DFT results

According to hybrid DFT (HSE06), the (001) surface plane of ZrCo<sub>4</sub>P<sub>2</sub> (P4<sub>2</sub>/mnm) (7.0-Å-thick slab) has a calculated band gap of 0.0 eV.

According to hybrid DFT (HSE06), a (100) film of Zr<sub>2</sub>Sn (slab thickness of about 8 Å) has a calculated band gap of 0.0 eV.

At the vdW-DF3-opt2 level, the (110) surface plane of Zr<sub>8</sub>N<sub>3</sub>O<sub>2</sub> (C2/m) (5.5-Å-thick slab) shows a calculated band gap of 0.0 eV.

According to hybrid DFT (HSE06), the (101) surface plane of Hf<sub>4</sub>ZnGa (P4/mcc) (8.1-Å-thick slab) has a calculated band gap of 0.0 eV.

At the hybrid DFT (HSE06) level, the (100) surface plane of SrMg<sub>2</sub>InSn (I4mm) (9.3-Å-thick slab) shows a calculated band gap of 0.0 eV.

According to r2SCAN+SOC, the (11-20) surface of Ta4GaGeC2 (P-6m2) (4.7 Å film) has a calculated band gap of 0.0 eV.

According to HSEsol, Cu<sub>2</sub>CdGeSe<sub>2</sub>S<sub>2</sub> (Fmm2) has a calculated band gap of 1.2 eV.

According to M06-SX, silver tetrathiophosphate (Pmn2<sub>1</sub>) has a calculated band gap of 2.5 eV. In the lab, it shows an optical gap of 2.43 eV (at room temperature, by diffuse reflectance).

According to DFT (r2SCAN), Au<sub>12</sub>InSi (R-3) (remark: doubtful: it relaxed to a cell whose proportions differ from the given one's by over 8%) has a calculated band gap of 0.0 eV.

At the hybrid DFT (HSE06) level, the (100) surface plane of Zr<sub>2</sub>Co<sub>2</sub>Sn (Cmmm) (5.8-Å-thick slab) shows a calculated band gap of 0.0 eV.

At the PBEsol+DMFT level, TiZnGa (P63/mmc) shows a calculated band gap of 0.0 eV.

At the HSEsol level, CoWP<sub>2</sub> (P6<sub>3</sub>/mmc) shows a calculated band gap of 0.0 eV.

At the hybrid DFT (HSE06) level, the (101) surface plane of rubidium hexachlorotellurate(IV) (I4/m) (17.7-Å-thick slab) shows a calculated band gap of 3.6 eV. Experiment gives bulk Rb2TeCl6 (Fm-3m) an optical gap of 2.38 eV (300 K, diffuse reflectance).

At the GW (G0W0 from PBEsol) level, ordered OsSi<sub>0.5</sub>Ge<sub>0.5</sub> (P2<sub>1</sub>) shows a calculated band gap of 0.7 eV.

At the DFT (r2SCAN) level, the (010) surface plane of Fe<sub>6</sub>PdNi<sub>5</sub> (Cmmm) (10.6-Å-thick slab) shows a calculated band gap of 0.0 eV.

At the hybrid DFT (HSE06) level, Ni10AlGaAs2 (I4/mmm) shows a calculated band gap of 0.0 eV.

At the DFT (r2SCAN) level, the (100) surface plane of RuPd<sub>2</sub>NiGe<sub>2</sub> (P4<sub>2</sub>/nmc) (3.7-Å-thick slab) shows a calculated band gap of 0.0 eV.

According to DFT-PBEsol, the (10-10) surface of YbAuSb (P63mc) (16.1 Å film) has a calculated band gap of 0.0 eV.

According to DFT (r2SCAN), the (110) surface of HfTiSi4 (F222) (4.2 Å film) has a calculated band gap of 0.0 eV.

At the DFT (r2SCAN) level, the (10-10) surface plane of Cu<sub>11</sub>Al (P-62m) (3.8-Å-thick slab) shows a calculated band gap of 0.0 eV.

According to hybrid DFT (HSE06), the (110) surface of HfZr2Zn3 (P4/mmm) (9.3 Å film) has a calculated band gap of 0.0 eV.

According to DFT (r2SCAN), the (10-10) surface plane of MgNi<sub>4</sub>Ga<sub>3</sub> (R-3m) (4.7-Å-thick slab) has a calculated band gap of 0.0 eV.

At the DFT (r2SCAN) level, the (111) surface plane of Ca<sub>6</sub>Sn<sub>2</sub>O (Fm-3m) (11.2-Å-thick slab) shows a calculated band gap of 0.0 eV.

According to DFT (r2SCAN), the (110) surface plane of Cu<sub>2</sub>SiS<sub>3</sub> (Cmc2<sub>1</sub>) (16.3-Å-thick slab) has a calculated band gap of 1.4 eV. Experiment gives bulk Cu2SiS3 (phase not stated) a band gap of 2.56 eV.

At the DSH level, ScNaNbVO<sub>7</sub> (P1) shows a calculated band gap of 6.3 eV.

At the evGW0@PBEsol level, a sheet of SnZnTe<sub>2</sub> (P6<sub>3</sub>mc) (layer number N = 1) shows a calculated band gap of 2.3 eV.

According to hybrid DFT (HSE06), the (110) surface of TiTaNb2N4 (P4mm) (10.8 Å film) has a calculated band gap of 0.0 eV.

According to DFT-PBEsol, the (100) surface plane of Ca<sub>2</sub>ZrO<sub>4</sub> (Pbam) (11.4-Å-thick slab) has a calculated band gap of 2.8 eV.

At the hybrid DFT (HSE06) level, the (11-20) surface plane of scandium monoselenide (P-6m2) (16.3-Å-thick slab) shows a calculated band gap of 0.0 eV.

At the hybrid DFT (HSE06) level, the (001) surface plane of plutonium dodecaboride (Fm-3m) (7.4-Å-thick slab) shows a calculated band gap of 0.0 eV.

According to DFT-PBEsol, the (110) surface of Zr2Ta2Rh (I4/mmm) (7.0 Å film) has a calculated band gap of 0.0 eV.

According to HISS, the (11-20) surface plane of InB<sub>2</sub>P<sub>2</sub>As (P3m1) (7.0-Å-thick slab) has a calculated band gap of 1.4 eV.